First-principles data

Q: What does hybrid DFT (HSE06) give for NaLaCdO3 (Imm2)?
A: The volume is 14.6 Å³/atom.

Task: estimate the DFT (r2SCAN) result for Zr2AsN (P63/mmc).
Answer: density 7.11 g/cm³, energy above competing phases 98 meV/atom, cohesive energy 6.30 eV/atom and states at Fermi level 0.17 per eV per atom

Task: estimate the r2SCAN+rVV10 result for Sr4Bi2O (I4/mmm).
Answer: volume 31.2 Å³/atom

In the lab, KNaSO4 (P3m1) shows a volume of 13.96 Å³/atom (diffraction).
Q: What does DFT (r2SCAN) give for KNaSO4 (P3)?
A: The volume is 13.8 Å³/atom.

Q: What does DFT (r2SCAN) give for ThRhIn5 (P4/mmm)?
A: The formation energy is -0.50 eV/atom.

Q: What does DFT (r2SCAN) give for wakefieldite (YVO4)?
A: The electronic permittivity is 3.96, the lowest optical vibration at Γ is 92 cm⁻¹ and the highest vibration at Γ, with the longitudinal shift is 968 cm⁻¹.

Task: estimate the r2SCAN+rVV10 result for BaRuP (P4/nmm).
Answer: largest atomic moment 0.02 μB, magnetisation 0.02 T and size of the spin polarisation at Fermi level 23 %

Experiment gives Cu3Mo2O9 (monoclinic P2_1/m, P21/m) an ordered moment of 0.57 μB (for Cu, 1.6 K, neutron powder diffraction).
Task: estimate the DFT (r2SCAN) result for Cu3Mo2O9 (P-1) (remark: the magnetic order is undecided).
Answer: largest atomic moment 0.65 μB, magnetisation 0.06 T and lead of parallel spins over the best other order -17 meV per magnetic atom

Task: estimate the DD-RSH-CAM with spin-orbit coupling result for GaPN2 (Pc).
Answer: theoretical excess of the least direct gap over the band gap by DD-RSH-CAM 0.59 eV

Experimentally, ThN (Fm-3m) has a density of 11.9 g/cm³ and a cohesive energy of 1426 kJ/mol, or 7.39 eV per atom (heats of formation).
Q: What does DFT (r2SCAN) give for rocksalt ThN (Fm-3m)?
A: The density is 11.83 g/cm³, the cohesive energy is 7.09 eV/atom and the states at Fermi level is 0.51 per eV per atom.

Q: What does DFT (PBEsol) give for HgFe2S2 (I4/mmm)?
A: The density is 6.57 g/cm³ and the states at Fermi level is 0.47 per eV per atom.

Q: What does optB86b-vdW give for YRhTe (P63mc)?
A: The magnetic moment is 0.00 μB/atom.

Task: estimate the DFT (r2SCAN) result for Rb2Zr5Se6S2 (P-3m1).
Answer: magnetic moment 0.00 μB/atom

Q: What does r2SCAN, of the electrons alone, at long wavelengths give for Ba2LuPaO6 (Fm-3m)?
A: The refractive index is 2.030 and the birefringence is 0.000.

Q: What does linear response in r2SCAN give for YPdIn (P-62m)?
A: The electron-phonon coupling λ is 0.75.

Task: estimate the r2SCAN+rVV10 result for ordered SnI1.5Br0.5 (P21/m).
Answer: magnetic moment 0.00 μB/atom